## Pd(1 1 0) (Fm-3m), 11.1 Å film
LDA results
vacuum work function: 5.2 eV
experimental value: work function = 5.2 eV ((110) face)

## Co2NiSi6 (P-3m1), Mn substituting for Co, 25% Mn
PBEsol results
remark: doubtful
net μ_spin per cell: 1.317 μB

## ZnCd7S4Se3Te (Pm)
Stillinger-Weber (force field) results
Voigt–Reuss–Hill shear modulus: 34.48 GPa
Hill Young's modulus EH: 86.46 GPa
highest zone-center phonon frequency of the computed cell: 407.8 1/cm
E_mix (ref. Cd8S4Se3Te and Zn8S4Se3Te, both Pm): -5.930 meV atom⁻¹

## Hf3Ge2 (P4/mbm)
PBEsol results
cell length a: 7.098 angstrom
lattice constant c: 3.655 angstrom
experimental value: a = 7.06, c = 3.72 Å (U3Si2 type)